Simulation summary

1. Zr3C2 (R-3c): r2SCAN density of states within about 0.4 eV of the Fermi level 0.570 states/eV per atom
2. sphalerite (zinc(II) sulfide), (1 1 0) facet, 15.1 Å film: PBEsol ionization potential 6.0 eV [lab value: ionisation energy 7.5 eV ((110) face, photoemission)]
3. L21 Ni2MgSn, (1 1 0) facet, 12.9 Å film: PBE work function 4.2 eV
4. RuFe2Ni (P4/mmm), (1 1 0) facet, 6.3 Å film: AM05 (remark: doubtful: it includes the strain energy of another functional's geometry) surface energy 2.7 J/m2